formula, space group, system, theory, theoretical largest gap near E_F [eV], theoretical energy gap between occupied and unoccupied states [eV], expt.
minium (lead tetroxide), -, "selenium on the oxygen site (site 1 of 2), 1 in every 16 substituted", HISS, 2.544, 2.544, "undoped Pb3O4 (P42/mbc): band gap 2.1 eV (powder, optical)"
rhombohedral Al₂InScN₄, #166, "oxygen on the nitrogen site (site 1 of 5), doped with 12.5% oxygen", HSE06, 0.311, 0.000, -